DFT results

Crystal, Symmetry, Case, experimental value, Method, Remark, Result
KSnAs, P63mc, -, volume = 31.21 Å³/atom (diffraction), r2SCAN, -, atomic volume 31.7 Å³/atom
MoGeSi, I4mm, "point defect Sn_{Ge}, 1/9 substitution", -, PBE, -, "length of lattice vector a 3.293 Å; c 8.153 Å; doped-site bond distance d_avg, averaged over the 10 nearest neighbours 2.756 Å; ΔV_atom/V_atom 1.811 %"
Cs5AgSeS2, Cm, -, -, PET-OMAD-S+D3(BJ) (machine-learned potential), -, isotropic shear modulus μ (Hill approximation) 7.03 GPa; modulus of elasticity (Hill average) 18.20 GPa; maximum zone-centre phonon frequency ω_max of the modelled cell 252.5 cm^-1; ΔE_mix vs. P31m Cs5AgSe3 and P31m Cs5AgS3 -2.625 meV per atom; ν_VRH 0.295; longitudinal wave velocity of the polycrystalline aggregate 2.285 km s⁻¹
Ta2NbWCo12, I4/mmm, -, -, MACE-MPA-0 (machine-learned potential), -, bulk modulus K 239 GPa
Sn2SiGe3, P3m1, "point defect In_{Sn} (next to 3 Ge and 1 Si), 1/8 substitution", -, LAK, doubtful: it includes the strain energy of another functional's geometry, substitutional energy 0.22 eV
MoW2O9, P-3m1, -, -, PBEsol, doubtful: the gap is so narrow that the bands may be inverted, hole effective mass (harmonic mean over directions) 1.694 m0
HfZrCN(11-20), P3m1, 4.8 Å slab, -, PBEsol, -, surface energy 3.09 J/m2
SnGe2C3, Cc, "point defect N_{C} (site 2 of 3), 1/18 substitution", -, SevenNet-l3i5 (machine-learned potential), -, substitutional energy -1.25 eV
Y2In, P63/mmc, -, -, PBE, -, DOS near E_F (about ±0.2 eV) 1.335 states/eV per atom
wurtzite cadmium monoxide, P63mc, -, "CdO (monteponite, Fm-3m): formation enthalpy = -61.7 kcal/mol (298 K)", LDA, doubtful: it includes the strain energy of another functional's geometry, formation energy -1.20 eV atom⁻¹
Sn2CGe, P63mc, -, -, PBEsol, -, C33 156.6 GPa; C44 30.20 GPa; ν_VRH 0.309; Vickers hardness predicted by an empirical model 4.779 GPa; longitudinal wave velocity of the polycrystalline aggregate 4.316 km s⁻¹; S-wave velocity of the polycrystalline material 2.271 km s⁻¹
FeSi-type ruthenium monosilicide, -, "point defect Ni_{Ru}, 1/32 substitution", -, PBE, -, substitutional energy 0.46 eV
Al2PAs(11-20), R3m, 7.9 Å slab, -, r2SCAN, -, calculated minimum direct energy gap 1.881 eV
Mg4AsBr3Cl2, P-62m, "point defect Cu_{Mg} (next to 2 As and 3 Br), doped with 12.5% copper", -, PBEsol, doubtful, net magnetic moment of the simulation cell (spin only) 0.998 Bohr magnetons
nickeline (nickel monoarsenide), -, "(11-20) slab, 7.2 Å slab", -, r2SCAN, doubtful: it includes the strain energy of another functional's geometry, surface energy 1.05 J/m2
HfO2 (hafnium(IV) oxide), -, "(100) film, thickness ≈ 10 Å, S substituted for the outermost O", -, HSE06@PBE, -, calculated bandgap 3.06 eV